DFT results

We ran PBEsol on YFe2SiC [Cmcm] and found that its modulus of rigidity (G) is 99 GPa and its E-modulus is 254 GPa.

When Na2V2(PO4)(SO4)F3 [P4_2/m] is calculated with r2SCAN+U, the enthalpy of formation is -2.52 eV per atom.

We ran r2SCAN+U on Ba3Ni2SeO9 [P3m1] and found that its enthalpy of formation is -1.93 eV per atom.

We ran HSE06 on Mo2SeS3 [P3m1] and found that its calculated band gap Eg is 1.17 eV. In experiments on Mo2SeS3 (alloy, P63/mmc), the optical gap is 1.79 eV (1 layer, photoluminescence).

We ran r2SCAN+rVV10 on GeSbBr8 [P4_2/nnm] and found that its average volume per atom is 36.6 A^3/atom.

When InAlN2 [Pna21] (no spin) is calculated with r2SCAN+rVV10, the average volume per atom is 12.7 A^3/atom.

When NH4Mo2F13 [P1] is calculated with HSE06, the calculated minimum vertical gap between the valence and conduction bands is 4.89 eV.

When PdZrF8 [Pc] is calculated with r2SCAN+rVV10, the calculated density is 4.76 g/cm^3 and the cohesion energy is 4.43 eV per atom.

We ran r²SCAN on PaNiAg4 [P2_1/m] and found that its average volume per atom is 17.8 A^3/atom.

We ran r2SCAN+U on BiW2O7 [P-1] and found that its enthalpy of formation is -1.99 eV per atom.

When AlWO4 [C2/m] is calculated with GW (G0W0@r2SCAN), the calculated band gap Eg is 2.68 eV.

We ran a learned potential, on a structure that the potential relaxed and DFT didn't on Mg3Pd14P12 [P2/c] and found that its mean atomic volume of the structure optimised with a machine-learned potential and not with DFT is 16.02 A^3/atom, its MLIP formation energy (MLIP-relaxed structure, no DFT relaxation) is -0.527 eV per atom and its ML-potential decomposition energy (negative if stable, structure relaxed by the potential and not by DFT) is 58 meV atom⁻¹.

We ran PBEsol on ScCoNiSn [F-43m] (remark: the magnetic order is undecided) and found that its magnetic moment per atom is 0.00 Bohr magnetons per atom.

We ran r²SCAN on AlTiN [R3m] and found that its calculated density is 3.89 g/cm^3, its energy relative to the most stable decomposition products is 181 meV atom⁻¹, its cohesion energy is 5.58 eV per atom and its DOS at the Fermi level is 0.33 per eV per atom.

We ran PBEsol+DMFT at 600 K with a fixed double counting on Ni5Pt7 [P4/mmm] (double counting: fixed, bands: pbesol, kelvin: 600) and found that its magnetic-ion character at the poorer band edge in DMFT, set to 0 if gapless or if a wide band determines the gap is 0.00 %.

We ran r2SCAN+U on CuHgO2 [P4_12_12] and found that its maximum local moment m_max is 0.62 μ_B, its Js is 0.00 T and its energy change from FM to the most stable non-FM ordering is -114 meV per magnetic atom.

We ran r²SCAN on the arsenopyrite-type FeAsTe(11-1) surface and found that its γ_surf is 0.82 J/m2.

We ran r²SCAN on La2AlO4 [I4/mmm] and found that its enthalpy of formation is -3.39 eV per atom.

We ran r²SCAN on Cu2CdSiTeSe3 [Cm] and found that its modulus of rigidity (G) is 25 GPa and its E-modulus is 67 GPa.

We ran r2SCAN+U+rVV10 on LaVF7 [P2_1/c] and found that its average volume per atom is 13.6 A^3/atom.

When Os2HfGe [Fm-3m] is calculated with r2SCAN+rVV10, the modulus of rigidity (G) is 105 GPa and the E-modulus is 278 GPa.

We ran r2SCAN+U on AgFe4F14 [P2_1/c] and found that its average volume per atom is 12.3 A^3/atom.

When Rb2B4O7 [P-1] is calculated with r²SCAN, the calculated density is 3.25 g/cm^3, the energy relative to the most stable decomposition products is -15 meV atom⁻¹ and the cohesion energy is 6.11 eV per atom.

When alpha-AgVO3 is calculated with r2SCAN+rVV10, the modulus of rigidity (G) is 13 GPa and the E-modulus is 36 GPa.

When GaSb3O6 [P-1] is calculated with r2SCAN+rVV10, the enthalpy of formation is -1.58 eV per atom.

We ran r2SCAN+U on Li2Ni2Mo3O12 [C2/c] (remark: not an altermagnet) and found that its current spin polarization along the optimal direction is 0.00 %, its maximum altermagnetic spin splitting is 0.00 eV and its avg. altermagnetic splitting ΔE_avg is 0.000 eV.

We ran r2SCAN+U on Li7Mn9Rh7O32 [R3m] (element: Li) (remark: may include the filling of a band) and found that its binding energy of the most weakly bound Li atom is 4.20 eV and its potential vs. Li metal for removing the least tightly bound Li atom is 4.20 V.

When Zr2SiN4 [P2_1/m] is calculated with r²SCAN, the enthalpy of formation is -1.46 eV per atom.

When CaVSi2O6 [C2/c] is calculated with r2SCAN+U, the average volume per atom is 11.3 A^3/atom.

We ran r²SCAN on Ti3Ag2Ge3 [Cmcm] and found that its average volume per atom is 16.5 A^3/atom.

When Fe2Ga3Al5 [P4/mmm] is calculated with r²SCAN, the magnetic moment per atom is 0.00 Bohr magnetons per atom.

We ran HSE06 on Cs(O2)2Cl [I4/mmm] and found that its calculated band gap Eg is 2.95 eV.